Benchmark for K3BP2 (C2/c)

### Volume
| source | value | notes |
|---|---|---|
| vdW-DF | 30.11 Å³/atom | calculated |
| PET-OMat-S+D3(BJ) (machine-learned potential) | 27.9 Å³/atom | calculated |
| DFT-PBE | 29.67 Å³/atom | calculated |
| DFT-r2SCAN | 28.97 Å³/atom | calculated |
| BEEF-vdW | 30.16 Å³/atom | calculated |
| DFT-HSE06 | 29.31 Å³/atom | calculated |
| WC | 28.02 Å³/atom | calculated |
| DFT-PBEsol | 28.09 Å³/atom | calculated |
| MACE-MPA-0+D3(BJ) (machine-learned potential) | 27.29 Å³/atom | calculated |
| HSE06+D3 | 27.03 Å³/atom | calculated |
| MACE-MPA-0 (machine-learned potential) | 29.02 Å³/atom | calculated |
| r2SCAN+rVV10 | 28.32 Å³/atom | calculated |
| r2SCAN+D3(BJ)-ATM | 28.27 Å³/atom | calculated |
| lab | 29.20 Å³/atom | diffraction |